In the lab, unstrained CsCl (Pm-3m) shows an electronic permittivity of 2.67. In the lab, unstrained CsCl (cubic, Pm-3m) shows a refractive index of 1.6418 (at 589 nm, 298 K). GGA-PBEsol predicts that α-caesium chloride (Pm-3m) ((111) biaxial strain, ε = -0.5%) has a lowest optical phonon at the zone centre (negative if imaginary) of 91.24 cm⁻¹, a mean electronic relative permittivity of 2.996, a long-wavelength refractive index (mean over directions) of 1.731 and a birefringence (extraordinary less ordinary index) of -0.003.
GGA-PBE gives a sheet of MoSe2 (+2% uniaxial strain in its plane, at right angles to a shortest lattice vector) a lowest optical phonon at the zone centre (negative if imaginary) of 159.8 cm⁻¹.